DFT results

chalcopyrite ZnSiAs2 [I-42d], -1% biaxial strain in the (100) plane / PET-MAD-S 1.6 (machine-learned potential) / cell volume per atom 21.3 A^3/atom
wurtzite AlN [P63mc], +1.6% biaxial strain in the (10-10) plane / LDA / cell volume per atom 10.4 A^3/atom; vs lab value: unstrained AlN (P63mc): volume 10.43 Å³/atom (diffraction)
CdPtH6 [R-3, #148] / PBEsol / lattice constant a 4.543 angstrom / lattice parameter c 11.98 angstrom / calculated density 7.292 g/cc / average nearest-neighbor distance ⟨dNN⟩ 1.693 angstrom / shortest Cd nearest-neighbour distance 2.043 angstrom / maximum first-shell bond length around cadmium 2.043 angstrom
CsRbSnI6 [F-43m, #216] / PBEsol / cell volume per atom 42.4 A^3/atom